Compound  Space group  Case  Method  Remark  Result  lab value
CdSnGeO<sub>5</sub>  C2/c, no. 15  neutral Sn-site vacancy, 32-atom supercell  r²SCAN+rVV10  -  computed largest energy gap near the Fermi level 0.987 eV; computed HOMO-LUMO energy gap ΔE<sub>HL</sub> 0.000 eV  -
Zn<sub>7</sub>S<sub>2</sub>Te<sub>5</sub>  R3m, no. 160  neutral S-site vacancy (site 2 of 2), 42-atom cell, chemical potentials of the pure elements  r²SCAN  -  ΔE<sub>f</sub> 3.72 eV  -
Pd<sub>5</sub>HgSe  P4/mmm, no. 123  -  PBEsol  -  density of states within about 0.4 eV of the Fermi energy 0.359 states/eV per atom  -
Ta2W2MoS10  Cm  -  HSE06+D3(BJ)  -  computed energy band gap 0.00 eV  -
Ni<sub>2</sub>AlO<sub>4</sub>  I4<sub>1</sub>/amd, no. 141  Si-on-Al substitution, 1 in every 4 substituted  PBEsol  -  density of states within about 0.4 eV of the Fermi energy 0.563 states/eV per atom; spin polarization near the Fermi level 49.35 %; net μ<sub>spin</sub> per cell 13 Bohr magnetons; largest local spin magnetic moment μ<sub>spin</sub> 1.307 Bohr magnetons  -
Mg<sub>4</sub>Au<sub>3</sub>Ga  P4/mmm, no. 123  -  HSE06  -  density of states within about 0.4 eV of the Fermi energy 0.270 states/eV per atom  -
SbVO<sub>4</sub>  I4<sub>1</sub>/a, no. 88  -  LDA  -  atomic volume 11.5 A^3/atom  -
Na<sub>2</sub>AgAsS<sub>4</sub>  I-4, no. 82  neutral Na-on-Ag antisite defect, 32-atom cell, chemical potentials of the pure elements  WC  doubtful: it includes the strain energy of another functional's geometry  ΔE<sub>f</sub> -2.05 eV  -
Pd4Cd2Ag3  Immm  -  r²SCAN  -  mass per unit volume 10.79 g/cc; mean NN distance 2.814 Å; lattice constant a 4.059 Å; unit cell dimension b 8.518 Å; cell length c 8.677 Å; average distance d<sub>avg</sub> from Ag to the 12 nearest atoms 2.872 Å  -
TiCl<sub>2</sub> (titanium(II) chloride)  R3m, no. 160  isolated sheet, 4-layer stack  r²SCAN+D3(BJ)  doubtful  electron affinity 3.47 eV  -
Ti2VC  P63/mmc  (11-20) surface, 4.4 Å film  HSEsol  -  computed energy band gap 0.00 eV  -
ordered InTe<sub>0.5</sub>S<sub>0.5</sub>  Pmn2<sub>1</sub>, no. 31  (1 1 0) slab, t<sub>film</sub> = 12.5 Å  AM05  -  electron affinity 3.95 eV  -
Sr2SnO4  Cmce  Cu substituting for Sn, 1 in 4  vdW-DF-C09  -  computed largest energy gap near the Fermi level 2.299 eV; computed HOMO-LUMO energy gap ΔE<sub>HL</sub> 0.000 eV  undoped Sr2SnO4 (Cmce): optical gap 4.6 eV (roughly, at an unstated temperature, by optical absorption)
Sr<sub>3</sub>RuFe<sub>2</sub>O<sub>9</sub>  P-3m1, no. 164  Mn-on-Fe substitution, 1 in every 6 substituted  r²SCAN  -  lattice constant a 5.495 Å; cell length c 6.742 Å; ⟨d⟩ from the doped site to its 6 NNs 1.911 Å; change in cell volume per atom 0.021 %  -
RbAlPH  P6<sub>3</sub>mc, no. 186  (11-20) slab, t<sub>film</sub> = 7.9 Å  HSE03  doubtful: it includes the strain energy of another functional's geometry  γ<sub>surf</sub> 0.48 J m⁻²  -
LaHfAu<sub>2</sub>Ga<sub>2</sub>  P-6m2, no. 187  (11-20) slab, t<sub>film</sub> = 4.4 Å  r²SCAN+SOC  doubtful: it includes the strain energy of another functional's geometry  γ<sub>surf</sub> 1.40 J m⁻²  -
Ti6ZnAs2  P-62m  -  r²SCAN+D3(BJ)  -  atomic volume 15.7 A^3/atom  -
CsIF<sub>6</sub> (cesium hexafluoroiodate(V))  R-3, no. 148  -  r²SCAN  -  effective mass of electrons 2.43 m₀  -
Cd7HgSe7Te  Cm  neutral Cd vacancy (site 2 of 7), 32-atom cell, from the pure elements  HSE06  doubtful: it includes the strain energy of another functional's geometry  ΔE<sub>f</sub> 4.28 eV  -
GdPdSn  P-62m, no. 189  -  r²SCAN  doubtful: it includes the strain energy of another functional's geometry  formation energy from the elements -0.94 eV/atom  -
Sc<sub>5</sub>SbTe<sub>4</sub>  I4/m, no. 87  S-on-Te substitution, 1 in every 12 substituted  PBEsol  -  density of states within about 0.4 eV of the Fermi energy 0.603 states/eV per atom  -
rock-salt YN  Fm-3m  Sc substituting for Y, 1 in 16  r²SCAN  -  substitutional energy 0.07 eV  -
V<sub>2</sub>Ni<sub>3</sub>  Cmcm, no. 63  (1 0 0) slab, t<sub>film</sub> = 6.3 Å  PBEsol  -  total magnetic moment per atom 0.52 μ_B/atom  -
BaMoSbO<sub>6</sub>  P312, no. 149  (11-20) slab, t<sub>film</sub> = 10.8 Å  r²SCAN  doubtful: the cells may differ in a second way, such as a distortion that only some of them made, so their differences needn't come from the stated change  computed energy band gap 2.19 eV  -